Simulation summary

With PET-OMat-S (machine-learned potential), we obtain for HfRuFeAl (F-43m) a longitudinal speed of sound in a polycrystal of 5.169 km/s, a transverse speed of sound in a polycrystal of 2.754 km/s and an elastic Debye temperature of 375.0 K.
Calculations on Ba2Ag (I4/mcm) (on the lattice of Ca2Ag) with rev-vdW-DF2 yield a density of states within about 0.2 eV of the Fermi level of 1.011 states/eV per atom.
Calculations on Ti2VPt (P4/mmm) with OFR2 yield a formation energy of -0.54 eV per atom.
Calculations on SnPbTi2O6 (P4mm) with MACE-MPA-0+D3(BJ) (machine-learned potential) yield a formation energy of -2.51 eV per atom.
With PBEsol, we obtain for TaMo5 (Cmmm) (at 10 GPa) a calculated band gap of 0.00 eV.
Calculations on TiGe3O8 (P2/m) with r²SCAN yield a lowest optical phonon at the zone centre (negative if imaginary) of 111.0 cm⁻¹, a mean lattice thermal conductivity at 300 K of 23.91 W/(m K) and a mean lattice thermal conductivity at 300 K with a single isotope of each element of 24.56 W/(m K).
Calculations on Sn2GeSiO8 (Imm2) with PET-MAD-S 1.6 (machine-learned potential) yield a volume of 10.3 Å³ per atom.
Calculations on ScCdGa (P-6m2) (on the lattice of ScAgGa) with PBEsol yield a density of states within about 0.2 eV of the Fermi level of 0.639 states/eV per atom, a mean Fermi velocity of 4.695 10⁵ m/s, a Drude plasma energy (mean over directions) of 4.821 eV, a Drude plasma energy (in the basal plane) of 4.412 eV, a Drude plasma energy (along c) of 5.550 eV and a resistivity times mean free path, ρλ (mean over directions) of 11.25 10⁻¹⁶ Ω m².
With HSE06, we obtain for PbMgSSe (C2/m) a calculated band gap of 1.46 eV.
With WC, we obtain for HfTiRuN3 (I4mm) a density of states within about 0.2 eV of the Fermi level of 0.399 states/eV per atom.
Calculations on YInSe3 (P21/m) with PBEsol yield a formation energy of -1.16 eV per atom.
Calculations on NaAgSe (Cmme) with PBEsol yield a volume of 26.5 Å³ per atom.
With rVV10, we obtain for TlSnGaF6 (P3) a mean electron effective mass of 0.70 electron masses.
With PBEsol, we obtain for WVC2 (Pmm2) a bulk modulus of 346 GPa.
Calculations on Ca2RhPt3 (R-3m) with PET-OMat-S (machine-learned potential) yield a shear modulus (Hill average) of 63.17 GPa, a Young's modulus (Hill average) of 163.0 GPa, an elastic constant C11 of 227.3 GPa, an elastic constant C12 of 90.88 GPa, an elastic constant C13 of 77.21 GPa and an elastic constant C33 of 221.2 GPa.
Calculations on SiGe5 (P-4m2) with PBEsol yield a calculated smallest direct gap of 0.284 eV.
With PBEsol, we obtain for Ag2NaAsSe4 (I-4) a volume of 26.6 Å³ per atom.
With MACE-MPA-0 (machine-learned potential), we obtain for Ba5Mg (P-62m) a formation energy of 0.08 eV per atom.
With r²SCAN, we obtain for Sn2PbSi (P-6m2) (-3% uniaxial strain along [0001], other dimensions held) a lowest optical phonon at the zone centre (negative if imaginary) of 16.21 cm⁻¹.
With r²SCAN, we obtain for wurtzite GaP (P63mc) (+3.6% biaxial strain in the (10-10) plane, other dimensions held) a mean distance to the nearest neighbour of 2.390 Å, a shortest distance from P to its first shell of neighbours of 2.390 Å and a longest distance from P to its first shell of neighbours of 2.445 Å.
Calculations on Ca3Sc4O9 (R-3) with HSE06 yield a calculated smallest direct gap of 5.321 eV.
Calculations on TiAl3-type VPt3 (+1.5% uniaxial strain along [110]) with PBEsol yield a net magnetic moment of 0.10 μB per atom. As measured, unstrained VPt3 (I4/mmm) has a saturation moment per atom of 0.025 μB (4.2 K, high-field magnetization to 150 kOe).
With r2SCAN+D3(BJ), we obtain for ZnN6 (P21/c) (-1% biaxial strain in the (001) plane) a volume of 13.3 Å³ per atom.
Calculations on Ba4Ge3O10 (I4/mmm) (-1.5% uniaxial strain along [110]) with HSE06 (remark: without LO-TO splitting) yield a highest zone-center phonon frequency of 609 cm⁻¹.
Calculations on In2GaBSb4 (Pmm2) with PBEsol (remark: without LO-TO splitting) yield a highest zone-center phonon frequency of 496 cm⁻¹.
Calculations on Ba2CuO3 (Immm) (+1% uniaxial strain along [001], other dimensions held) with r²SCAN (remark: without LO-TO splitting) yield a highest zone-center phonon frequency of 448 cm⁻¹.
Calculations on Cd3PCl3 (Pm) with PET-OMat-S (machine-learned potential) yield a volume of 32.3 Å³ per atom. In experiments on Cd3PCl3 (P-3m1), the volume is 25.71 Å³/atom (diffraction).
Calculations on MgCd3Te4 (P3m1) with LDA yield a calculated smallest direct gap of 1.052 eV.
Calculations on MgCu2Se2 (R-3m) with HSE12s yield a calculated band gap of 1.58 eV.
Calculations on alpha-Zn2V2O7 (C2/c) (+2% biaxial strain in the (001) plane) with r²SCAN yield a lowest optical phonon at the zone centre (negative if imaginary) of 76.72 cm⁻¹, a mean electronic relative permittivity of 4.069 and a long-wavelength refractive index (mean over directions) of 2.017.
Calculations on Zn5S3SeTe (R3m) (+3% biaxial strain in the (10-10) plane) with BEEF-vdW yield a volume of 23.9 Å³ per atom.
Calculations on thortveitite-type Sc2Ge2O7 (+3% biaxial strain in the (100) plane, other dimensions held) with PBEsol yield a lowest optical phonon at the zone centre (negative if imaginary) of -26.43 cm⁻¹, a mean electronic relative permittivity of 3.929 and a long-wavelength refractive index (mean over directions) of 1.982. When unstrained Sc2Ge2O7 (C2/m) is measured, the refractive index is 1.847.